{"compound": "TiTaWAl", "space_group": "No. 99", "method": "r2SCAN+SOC", "volume per atom [Å3/atom]": 16}
{"compound": "Y2NiPd7P4", "space_group": "C2/m", "system": "far pair", "method": "r2SCAN-L", "N(E) within ~0.4 eV of EF [states/eV per atom]": 0.421}
{"compound": "AuInTe2", "space_group": "No. 60", "system": "neutral tellurium-on-indium antisite, 32-atom cell, from the pure elements", "method": "r2SCAN+D3(BJ)", "remark": "doubtful", "defect formation enthalpy ΔHf [eV]": 2.3}
{"compound": "CoPt4Ni3Si8", "space_group": "No. 6", "method": "vdW-DF2", "N(E) within ~0.4 eV of EF [states/eV per atom]": 0.266}
{"compound": "Mg5Pt2", "space_group": "C2/c", "system": "(001) surface, 11.2 Å film", "method": "HISS", "N(E) within ~0.2 eV of EF [states/eV per atom]": 0.323}
{"compound": "SrHfPt", "space_group": "No. 129", "system": "(1 0 0) surface, 4.7 Å film", "method": "HSE06 hybrid DFT", "remark": "doubtful: it includes the strain energy of another functional's geometry", "surface energy [J m⁻²]": 0.9}
{"compound": "InAl2PAs2", "space_group": "No. 156", "method": "r2SCAN meta-GGA", "cell length a [Å]": 4.052, "c-axis length [Å]": 20.09}
{"compound": "B1 hafnium nitride", "expt.": "volume 11.53 Å³/atom (diffraction)", "method": "SevenNet-l3i5 (machine-learned potential)", "volume per atom [Å3/atom]": 12}
{"compound": "NiCu3", "space_group": "No. 166", "expt.": "Cu0.75Ni0.25 (alloy, Fm-3m): band gap 0 eV (metallic, no gap)", "method": "HSE06 hybrid DFT", "computed electronic band gap [eV]": 0.0}
{"compound": "HfMn2P2", "system": "(100) slab, about 8 Å thick (on the ordered crystal's own axes), with Fe for the outermost Mn", "method": "r2SCAN meta-GGA", "remark": "doubtful", "N(E) within ~0.2 eV of EF [states/eV per atom]": 0.659, "spin polarization near the Fermi level [%]": -5.66, "maximum local spin moment [μB]": 1.757}
{"compound": "Ta2NbV3Ge4", "space_group": "No. 38", "method": "r2SCAN meta-GGA", "N(E) within ~0.4 eV of EF [states/eV per atom]": 0.668, "mixing energy relative to TaNb2Ge2 and TaV2Ge2 in the P4/mbm structure [meV/atom]": 13.94}
{"compound": "KTcCl6", "space_group": "No. 166", "method": "DFT-LDA", "N(E) within ~0.4 eV of EF [states/eV per atom]": 0.886}